Computed values

compound & symmetry & case & functional & result & measured \\
\hline
monoclinic MgBrAt & C2/m & freestanding sheet, 1 monolayer & HSE06+D3 & theoretical direct gap E_g,dir 3.942 eV; reciprocal of the direction-averaged inverse hole effective mass 0.413 m₀ & - \\
tetragonal CuAg2PS4 & I-4 & - & HSE06 & theoretical direct gap E_g,dir 2.550 eV & - \\
monoclinic cesium sodium vanadium oxide Cs2NaVO4(010) & P2_1/m & d_slab = 12.3 Å & r²SCAN+D3(BJ) & theoretical direct gap E_g,dir 4.123 eV & - \\
hexagonal potassium lithium sulfide KLiS(11-20) & P6_3/mmc & d_slab = 6.2 Å & r²SCAN+D3(BJ)-ATM & theoretical direct gap E_g,dir 2.728 eV & - \\
rhombohedral Ge9C(11-20) & R3m & d_slab = 7.8 Å & HSE06 & theoretical direct gap E_g,dir 0.238 eV & - \\
AgIn2SbTe2 & Cmc21 & (110) surface, 13.7 Å film & HISS & theoretical direct gap E_g,dir 1.167 eV & - \\
trigonal yttrium copper selenide YCuSe2(11-20) & P3m1 & d_slab = 6.1 Å & HSE06 & theoretical direct gap E_g,dir 2.262 eV & - \\
orthorhombic calcium tantalum nitride Ca3TaN3 & Cmcm & - & HSE06 & theoretical direct gap E_g,dir 1.222 eV & - \\
tetragonal SnAgBaNaSe4(100) & I-4 & d_slab = 7.4 Å & HSE06 & theoretical direct gap E_g,dir 2.584 eV & - \\
Rb2TeO2F4 & - & (110) film, about 10 Å thick ({10-10} on the underlying hexagonal axes), with K for the outermost Rb & HSE06 & theoretical direct gap E_g,dir 5.030 eV & - \\
trigonal Ga3BN2P2(11-20) & P3m1 & d_slab = 5.0 Å & HSE06 & theoretical direct gap E_g,dir 1.877 eV & - \\
Si2GeSn & Fmm2 & (010) surface, 4.8 Å film, hydrogen-capped & PBEsol & theoretical direct gap E_g,dir 1.798 eV & - \\
CsAgSe4 & P212121 & (001) surface, 13.9 Å film & PBEsol+D3(BJ) & theoretical direct gap E_g,dir 1.197 eV & bulk CsAgSe4 (P212121): band gap 1.63 eV (optical diffuse reflectance) \\
monoclinic magnesium zirconium oxide Mg2ZrO4(010) & C2/m & d_slab = 8.3 Å & HISS+SOC & theoretical direct gap E_g,dir 4.059 eV & - \\
monoclinic Bi2Te2Se(010) & P2_1/m & d_slab = 8.7 Å & SG4 & theoretical direct gap E_g,dir 0.684 eV & Bi2Te2Se (R-3m): band gap 0.3 eV (n-type) \\
lutetium cobaltite perovskite(100) & Pnma & d_slab = 5.4 Å & HSE06 & theoretical direct gap E_g,dir 2.859 eV & - \\
Ga3Al2P3Sb2 & Imm2 & (100) surface, 8.1 Å film & HISS & theoretical direct gap E_g,dir 1.867 eV & - \\
indium diiodide & - & (001)-oriented slab, t ≈ 11 Å, outermost I atoms replaced with Cl & HSE12 & theoretical direct gap E_g,dir 3.063 eV & - \\
tetragonal intermetallic RbMgBi & P4/nmm & - & HISS & theoretical direct gap E_g,dir 1.182 eV & - \\
KCaAs & P4/nmm & (100) surface, 10.1 Å film & r2SCAN & theoretical direct gap E_g,dir 1.463 eV & - \\
monoclinic beryllium cadmium mercury telluride BeCdHgTe3 & Cm & - & r²SCAN-L & theoretical direct gap E_g,dir 1.005 eV & - \\
monoclinic SnGeBi2Se5 & Cm & - & optB86b-vdW & theoretical direct gap E_g,dir 0.387 eV & - \\
tetragonal Cs2PoCl2Br4 & I4/mmm & - & r2SCAN & theoretical direct gap E_g,dir 3.280 eV & - \\
tetragonal barium hafnium selenide Ba2HfSe4(100) & I4/mmm & d_slab = 7.7 Å & HISS & theoretical direct gap E_g,dir 2.142 eV & - \\
K2NaScF6 & - & (100) film, about 12 Å thick, with Cl for the outermost F & HISS & theoretical direct gap E_g,dir 6.484 eV & - \\
monoclinic Ga4NP2As(010) & Cm & d_slab = 7.4 Å & HSE12 & theoretical direct gap E_g,dir 2.575 eV & - \\
HgTlCl & P4/nmm & (100) surface, 8.7 Å film & PBEsol & theoretical direct gap E_g,dir 1.830 eV & - \\
cubic calcium hexafluorotitanate(001) & Fm-3m & d_slab = 4.1 Å & HISS & theoretical direct gap E_g,dir 7.951 eV & - \\
orthorhombic potassium lithium gallium arsenide K2LiGaAs2(110) & Cmce & d_slab = 14.4 Å & optB88-vdW & theoretical direct gap E_g,dir 0.858 eV & - \\
monoclinic potassium hafnium oxide KHfO3 & C2/c & - & HSE12s & theoretical direct gap E_g,dir 5.826 eV & - \\
trigonal indium gallium aluminum phosphide InGa2AlP4(11-20) & P3m1 & d_slab = 7.8 Å & HISS & theoretical direct gap E_g,dir 2.887 eV & - \\
SrIn2I4 & C2/m & (100) surface, 12.2 Å film & r²SCAN+SOC & theoretical direct gap E_g,dir 2.807 eV & - \\